Task: estimate the r²SCAN+rVV10+SOC result for Zr substituting for Ba in BaTa4O6 in P4/mmm (1 out of 4).
Answer: ΔE_sub 4.7 eV

Task: estimate the rev-vdW-DF2 result for Sb substituting for Se (next to 2 Nb and 1 Rh) in RhNbSe2Te2 in Pm (1 in 8).
Answer: N(E) within ~0.4 eV of EF 0.308 states/eV per atom

Q: What does DFT-r2SCAN give for a neutral As-on-Ag antisite in CaAgAsO4 in Cmcm (periodic cell with 28 atoms)?
A: The total magnetic moment per cell is 2 Bohr magnetons and the maximum site-projected spin moment is 0.691 Bohr magnetons.

Q: What does DFT-HSE06 give for a neutral vacant S site in a sheet of Hf3S3Se2Te (periodic cell with 36 atoms) (remark: doubtful)?
A: The electron affinity (EA) is 4.5 eV.

Q: What does r²SCAN+SOC give for B substituting for C in Hf2Ru6C in Fm-3m (1 out of 4)?
A: The N(E) within ~0.4 eV of EF is 0.954 states/eV per atom.

Task: estimate the DFT-r2SCAN result for a neutral vacant Ta site (site 1 of 3) in Ta5Nb7 in Cmmm (periodic cell with 24 atoms).
Answer: average outward displacement of the defect's nearest neighbors -0.035 angstrom and largest displacement of a host atom 0.061 angstrom

Q: What does DFT-r2SCAN give for HfTi2C in Cmmm?
A: The N(E) within ~0.2 eV of EF is 0.714 states/eV per atom and the Fermi-surface average of vF is 3.104 10⁵ m/s.

Experiment gives CuWO4 (P-1) an optical gap of 2.3 eV (from a fit that assumes an indirect gap, at room temperature, by optical absorption, on a single crystal).
Task: estimate the PBEsol+DMFT result for the (110) surface of triclinic CuWO4 in P-1 (3.4 Å film) (remark: not the ground state).
Answer: calculated band-gap energy 3.0 eV

Task: estimate the r²SCAN+rVV10 result for Mn substituting for Ni in Sc3Ru2Ni in P4/mmm (1 out of 4).
Answer: ΔE_sub 0.8 eV

Q: What does DFT-PBEsol give for Au substituting for Pt in Fe3Pt in Pm-3n (1 out of 8)?
A: The N(E) within ~0.4 eV of EF is 0.890 states/eV per atom, the degree of spin polarisation around EF is -45.28 %, the total magnetic moment per cell is 67.25 Bohr magnetons and the maximum site-projected spin moment is 2.711 Bohr magnetons.

Task: estimate the TM result for a neutral H interstitial defect in Ta8Pt in I4/mmm (periodic cell with 27 atoms).
Answer: N(E) within ~0.4 eV of EF 0.768 states/eV per atom

Task: estimate the DFT-HSE06 result for Cs3Rb2CuSb2 in R-3m.
Answer: V/N 43 Å^3/atom